Al3P2As (space group P3m1), +0.75% biaxial strain in the (10-10) plane by HSE06@PBE => calculated smallest direct gap 3.162 eV
ScGaO3 (space group R32) by DFT-PBEsol => calculated smallest direct gap 3.971 eV
15R-carborundum (space group No. 160) by DFT-HSE06 => calculated smallest direct gap 4.301 eV; vs measured: SiC (3C, F-43m): smallest direct gap 6.0 eV (298 K)
monoclinic ordered Sn0.5Si0.5O2 (space group No. 5) by HSE06@PBE => calculated smallest direct gap 4.519 eV
Zn2GeSiN4 (space group P21) by HSE06@PBE => calculated smallest direct gap 4.361 eV
high quartz (silicon(IV) oxide), +2.4% biaxial strain in the (10-10) plane, other dimensions held by HSE06@PBE => calculated smallest direct gap 7.266 eV; vs measured: unstrained SiO2 (P42/mnm): optical gap 8.75 eV (single crystal, 290 K, optical absorption threshold)
β-silver bismuth diselenide by BLYP => calculated smallest direct gap 0.913 eV
rhombohedral Al2CS (space group No. 160), -3% biaxial strain in the (0001) plane, other dimensions held by DFT-PBE => calculated smallest direct gap 1.655 eV
BaSrHf2O6 (space group Fm-3m) by HSE06@PBE => calculated smallest direct gap 5.384 eV
trigonal ordered GaP0.25As0.5Sb0.25 (space group No. 156) by DFT-HSE06 (remark: doubtful: the step to a band edge, which was taken from another method's bands, may not hold here) => calculated smallest direct gap 0.316 eV
trigonal ordered Cd0.5Zn0.5Se (space group No. 156) by DFT-HSE06 => calculated smallest direct gap 1.494 eV; vs measured: Cd0.5Zn0.5Se (alloy, F-43m): band gap 2.1 eV (experimental value quoted from Adachi's 2009 compilation)
SSeSi, nanosheet by HSEsol => calculated smallest direct gap 2.160 eV
hexagonal As3Ca4Cd4Cl4P (space group No. 187) by PBE+D3(BJ) (remark: doubtful: the gap is so narrow that the bands may be crossed or inverted) => calculated smallest direct gap 0.045 eV
SnGeSiSe6 (space group P2), +1.6% biaxial strain in the (100) plane, other dimensions held by PBEsol+D3(BJ) (remark: doubtful: the gap is so narrow that the bands may be crossed or inverted) => calculated smallest direct gap 0.104 eV
Pb2ZrSnO6 (space group P4mm), -1.2% uniaxial strain along [001] by DFT-PBEsol => calculated smallest direct gap 2.466 eV
trigonal ordered Mg0.5Zn0.5O (space group No. 156), +1% biaxial strain in the (0001) plane by PBE0@PBE => calculated smallest direct gap 4.090 eV; vs measured: Mg0.5Zn0.5O (alloy, P63mc): band gap 4.5 eV (film)
wurtzite CdS (space group P63mc), +2.4% biaxial strain in the (11-20) plane, other dimensions held by DFT (LDA) => calculated smallest direct gap 0.846 eV; vs measured: unstrained CdS (hexagonal, P63mc): band gap 2.42 eV
monoclinic AlBiGa2N4 (space group No. 6) by HSEsol => calculated smallest direct gap 1.526 eV
monoclinic ordered Ge0.5Si0.5O2 (space group No. 5), -3% biaxial strain in the (001) plane, other dimensions held by DFT-PBEsol => calculated smallest direct gap 4.403 eV
CaMgAsBr (space group Pmm2), at 1 GPa by r2SCANh => calculated smallest direct gap 2.228 eV
hexagonal ordered GaSe0.5S0.5 (space group No. 186), -0.75% biaxial strain in the (0001) plane by PBE+D3(BJ) => calculated smallest direct gap 1.369 eV
trigonal zirconium disulphide (ZrS2) (space group No. 164) by DFT-HSE06 => calculated smallest direct gap 2.297 eV
monoclinic ordered K0.5Li0.5TaO3 (space group No. 5), +1% biaxial strain in the (010) plane by DFT-r2SCAN => calculated smallest direct gap 4.878 eV
monoclinic ordered PbS0.25Se0.25Te0.5 (space group No. 6) by HSE03 => calculated smallest direct gap 0.921 eV
YAl7N8 (space group P4/mmm) by vdW-DF-cx => calculated smallest direct gap 0.391 eV
monoclinic Hf3O8Si (space group No. 12) by DFT-PBEsol => calculated smallest direct gap 2.734 eV
hexagonal boron nitride (BN) (space group No. 194), -0.5% biaxial strain in the (0001) plane by HSE06@PBE => calculated smallest direct gap 4.964 eV; vs measured: BN (hexagonal (layered), P63/mmc): smallest direct gap 6.42 eV (film, 300 K, photocurrent excitation spectroscopy)
α-trisilicon tetranitride, +3% biaxial strain in the (11-20) plane by HSE06@PBE => calculated smallest direct gap 6.076 eV; vs measured: unstrained Si3N4 (P31c): optical gap 5.6 eV (powder, diffuse reflectance edge)
monoclinic O5PSb (space group No. 9), on the lattice of AsPO5 by PBE+D3(BJ) => calculated smallest direct gap 1.716 eV
MgSnO2 (space group P4mm), on the lattice of CdSnO2 by PBEsol0 => calculated smallest direct gap 3.168 eV
rhombohedral ordered Ga0.5Al1.5S3 (space group No. 146), +1.6% biaxial strain in the (0001) plane, other dimensions held by HSE06+D3(BJ) => calculated smallest direct gap 2.890 eV
hexagonal AlBN2 (space group No. 187) by DFT-HSE06 => calculated smallest direct gap 3.656 eV